formula; symmetry; theory; result; lab value
hexagonal Cr₂IrN; #187; r2SCAN; magnetic moment per atom 0.00 Bohr magnetons per atom; -
LaSeBr; P21/c; the Bethe-Salpeter equation (on r2SCAN's bands); "E_b^BSE (lowest singlet exciton) 0.535 eV; energy of the first bright exciton relative to the lowest singlet exciton 0.000 meV; energy difference ΔE between the first non-dark singlet state and the lowest singlet state 0.000 meV; total oscillator strength of the first bright excitonic transition 0.98 per nm³; polarization-maximized oscillator strength of the lowest bright excitonic transition 2.9 per nm³; E(S_1) − E(T_1) 67.3 meV"; -
monoclinic Li₂CO₃; -; derived from r2SCAN and from AFQMC on cohesion (with the RPA's size correction); E_coh/V (AFQMC) 0.543 eV/Å³; -
2H-WTe₂; -; HSE06; calculated band-gap energy 1.43 eV; WTe2 (1T' monolayer, Pmn21): band gap = 0.06 eV (monolayer, film, doped, ARPES)
orthorhombic USi; #74; r2SCAN; "density ρ 12.09 g/cm3; E_coh 5.45 eV atom⁻¹; DOS at the Fermi level 0.98 per eV per atom"; USi (phase not stated): density = 10.4 g/cm³ (theoretical density)
tetragonal Mg₅Ir₂Pt; #141; time-dependent LDA; main peak position of the TDDFT energy-loss function 17.9 eV; -
hexagonal YNi₂Ge; #194; r2SCAN; "G 51 GPa; Young's modulus (Y) 132 GPa"; -
orthorhombic K₂TiS₃; #36; PBE; "density ρ 2.25 g/cm3; E_coh 4.09 eV atom⁻¹"; -
NaCdMoF6; P-31c; r2SCAN+U; mean atomic volume 13.9 Å^3/atom; -
monoclinic Cs₃V₇O₁₆; #8; r2SCAN+U; density ρ 3.36 g/cm3; -
trigonal LiScHfS₃; #156; r2SCAN; "density ρ 5.16 g/cm3; ΔE vs. competing phases 75 meV/atom; E_coh 5.31 eV atom⁻¹; DOS at the Fermi level 0.43 per eV per atom"; -
tetragonal LaPd₂Ge₂; #139; r2SCAN; mean atomic volume 19.6 Å^3/atom; -
hexagonal LaMg₂ZnN₃; #194; r2SCAN; calculated smallest valence-to-conduction band separation at the same k-point 1.29 eV; -
Heusler YAg₂In; -; r2SCAN; "G 27 GPa; Young's modulus (Y) 73 GPa"; -
tetragonal Nb₂RuB₂H; #127; r2SCAN; "density ρ 8.38 g/cm3; ΔE vs. competing phases 55 meV/atom; E_coh 6.19 eV atom⁻¹; DOS at the Fermi level 0.56 per eV per atom"; -
Mn2TiSn; Fm-3m; r2SCAN; E_f -0.23 eV atom⁻¹; -